First-principles data

Crystal & Symmetry & System & experiment & Theory & Remark & Formation enthalpy [eV atom⁻¹] \\
\hline
monoclinic intermetallic Y$_{4}$CoPd & No. 15 & - & - & HSE & doubtful: it includes the strain energy of another functional's geometry & -0.30 \\
orthorhombic Cu$_{2}$HgSiTe$_{4}$ & No. 31 & - & - & GGA-PBEsol & - & -0.05 \\
rhombohedral InSbSeTe$_{2}$ & No. 166 & freestanding sheet, 1 monolayer & - & r2SCAN+D3(BJ) & - & -0.27 \\
NbNi2Si2 & I4/mmm & - & - & HSE & doubtful: it includes the strain energy of another functional's geometry & -0.65 \\
monoclinic beryllium thallium chloride (BeTlCl$_{3}$) & No. 12 & - & - & PET-OMat-S (machine-learned potential) & - & -1.48 \\
monoclinic AuAsO$_{4}$ & No. 15 & - & - & N12 & doubtful: it relaxed to a cell whose proportions differ from the given one's by over 8% & -0.72 \\
monoclinic HfNbS$_{2}$Te$_{2}$ & No. 10 & freestanding sheet, 1 monolayer & - & r2SCAN-L & doubtful: it includes the strain energy of another functional's geometry & -1.05 \\
tetragonal Sr$_{4}$Ag$_{4}$Te$_{3}$SBr$_{4}$ & No. 107 & - & - & LDA & doubtful: it includes the strain energy of another functional's geometry & -1.42 \\
cubic K$_{4}$Ba$_{4}$Hg$_{4}$Bi$_{3}$Sb & No. 215 & - & - & HSE & - & -0.72 \\
Ni3Ge2 & R-3m & - & - & GGA-PBEsol & - & -0.36 \\
tetragonal zirconium vanadium antimonide (ZrVSb) & No. 139 & - & - & BLYP & doubtful: it includes the strain energy of another functional's geometry & -0.26 \\
monoclinic In$_{3}$Ga$_{2}$P$_{3}$Sb$_{2}$ & No. 8 & - & - & PET-OMat-S (machine-learned potential) & - & -0.18 \\
monoclinic niobium molybdenum arsenide (NbMoAs$_{3}$) & No. 8 & - & - & GGA-PBEsol & - & -0.40 \\
orthorhombic zirconium platinum germanide (ZrPtGe) & No. 62 & - & - & r2SCAN-L & doubtful: it includes the strain energy of another functional's geometry & -0.95 \\
tetragonal intermetallic LaAu$_{4}$ & No. 139 & - & - & r²SCAN & - & -0.63 \\
Cd3ZnHg2O6 & C2/m & - & - & TM & doubtful: it includes the strain energy of another functional's geometry & -0.88 \\
CrF5 & Pbcm & - & formation enthalpy = -1244 kJ/mol (give or take 0.021, at 298 K, from gas-phase and heterogeneous equilibria) & r²SCAN & doubtful: it includes the strain energy of another functional's geometry & -2.42 \\
cubic intermetallic Nb$_{8}$TaAl$_{3}$Mo$_{4}$ & No. 221 & - & - & GGA-PBEsol & - & -0.09 \\
orthorhombic intermetallic V$_{3}$Mo$_{2}$Ru & No. 65 & - & - & HSE & doubtful: it includes the strain energy of another functional's geometry & -0.32 \\
CaY2Cu6 & P6/mmm & - & - & r²SCAN & - & -0.18 \\
BaScCuTe3 & P21/m & - & - & r²SCAN & - & -1.36 \\
monoclinic indium gallium selenide (In$_{3}$GaSe$_{4}$) & No. 8 & freestanding sheet, 1 monolayer & - & LDA & doubtful: it includes the strain energy of another functional's geometry & -0.46 \\
YAM (Y$_{4}$Al$_{2}$O$_{9}$) & - & - & - & r²SCAN & - & -3.71 \\
trigonal barium ruthenium zinc oxide (Ba$_{3}$Ru$_{2}$ZnO$_{9}$) & No. 164 & - & - & r²SCAN & - & -2.09 \\
Zr2Pd4ZnAl & P-3m1 & - & - & GGA-PBEsol & - & -0.75 \\
monoclinic intermetallic Ag$_{3}$Pt$_{2}$Cu$_{3}$ & No. 12 & - & - & BEEF-vdW & - & 0.02 \\
Cd3Hg2SeTe4 & Imm2 & - & - & HSE & - & -0.48 \\
BaIrP & Cmce & - & - & PET-OMat-S (machine-learned potential) & - & -0.94 \\
monoclinic AlGa$_{3}$Sb$_{4}$O$_{16}$ & No. 5 & - & - & r²SCAN & - & -1.96 \\
trigonal Cs$_{2}$Br$_{2}$Cl$_{3}$F & No. 156 & - & - & r²SCAN & - & -1.41 \\
tetragonal intermetallic Fe$_{4}$Co$_{3}$Pd & No. 141 & - & - & TM & doubtful: it includes the strain energy of another functional's geometry & -0.02 \\
monoclinic potassium ruthenium oxide (KRuO$_{3}$) & No. 14 & - & - & GGA-PBEsol & doubtful: the cell isn't fully relaxed & -1.24 \\